Calculated properties

In experiments on Ag2VO2(PO4) (C2/m), the volume is 12.33 Å³/atom (diffraction). According to HSE, monoclinic Ag2VO2(PO4) (SVPO) [C2/m, No. 12] has an atomic volume of 12.7 Å³ per atom.
According to GGA-PBEsol, rhombohedral SnLa3N [R-3m, No. 166] has an E_f of -1.03 eV per atom.
According to r²SCAN, tetragonal Tc2AcGe2 [I4/mmm, No. 139] has a density of 9.24 g/cc, an energy relative to the most stable decomposition products of 79 meV per atom, an E_coh per atom of 5.19 eV per atom and a N(EF) of 0.56 per eV per atom.
According to r²SCAN+rVV10, Nb3SeS3 [P63/m] has an atomic volume of 20.3 Å³ per atom.
According to r²SCAN, Zn6Al10B [R-3m] has an E_f of 0.02 eV per atom.
According to r²SCAN+rVV10, Pb15GdAsS15 [R-3m] has an E_f of -0.75 eV per atom.
According to HSE, tetragonal In3TlSe4 [I422, No. 97] has a calculated smallest direct band-gap energy Eg,dir of 0.62 eV and a calculated energy gap including spin-orbit interaction of 0.50 eV.
At the r²SCAN+rVV10 level, the (001) surface of AgHgCdTe3 [P-1] shows an E_surf of 0.30 J m⁻².
At the r²SCAN level, CuGaO2 [Pna21] shows an E_f of -1.34 eV per atom.
According to derived from HSE06, and from the study of doping limits (r²SCAN+rVV10, against HSE06's band edges), monoclinic Ga3AsSe3 [Pc, No. 7] has a doping-limit window width of 1.23 eV.
According to G0W0@r²SCAN, orthorhombic Mg2Cs2SiSe [Pmma, No. 51] has a calculated G0W0 band gap of 1.38 eV.
According to r²SCAN+rVV10, the (001) face of monoclinic ordered In0.5Al0.5Te [C2/c, No. 15] has an E_surf of 0.17 J m⁻².
At the r²SCAN level, the (011) face of orthorhombic Ta2Ti7O7N2 [Amm2, No. 38] shows an E_surf of 2.37 J m⁻².
At the the study of doping limits (r²SCAN+rVV10, against HSE06's band edges) level, orthorhombic ordered In0.5Ga0.5As [Pmn2_1, No. 31] shows a p-type pinning level E_pin − E_VBM of -0.73 eV and an n-type doping limit below the CBM of -0.73 eV.
Experimentally, SnSb2Te4 (R-3m) has a bulk modulus of 31.6 GPa (300 K, high-pressure powder XRD). At the r²SCAN level, SnSb2Te4 [R-3m] shows a K0 of 23 GPa.
At the r²SCAN+rVV10 level, trigonal Bi16Te23 [P-3m1, No. 164] shows a magnetic moment per atom of 0.00 μB/atom.
At the r²SCAN level, tetragonal Pb3Y2O2 [I4/mmm, No. 139] shows an E_f of -1.96 eV per atom.
At the r²SCAN+rVV10 level, the (110) surface of SrY2Te4 [I-42d] shows an E_surf of 0.58 J m⁻².
At the r²SCAN level, the (001) surface of VCoSn4 [P4/nbm] (remark: on (001), next to Sn) shows an Ea(H2(g) dissociative adsorption, r2SCAN) of 1.3 eV, a H2 dissociation barrier relative to the adsorbed molecule at the r2SCAN level of 2.08 eV, an energy of the H2 dissociation transition state with the r2SCAN functional of 1.30 eV and a r²SCAN co-adsorption energy of adjacent H2 fragments of 0.69 eV.
At the r²SCAN level, cubic Au3Sm3Sb4 [I-43d, No. 220] shows an E_f of -0.99 eV per atom.
According to r²SCAN, the (10-1) surface of Sr2ZnWO6 [P21/c] (remark: perhaps lowered by a distortion) has an E_surf of 1.07 J m⁻².
According to r²SCANh, monoclinic TcMg16As7N24 [Pm, No. 6] has an E_f of -0.60 eV per atom.
According to r²SCAN, cubic AlNi2Si3 [Pn-3m, No. 224] has a K0 of 166 GPa.
At the r²SCAN+D4 level, trigonal Al2SiS2 [P-3m1, No. 164] shows a magnetic moment per atom of 0.00 μB/atom.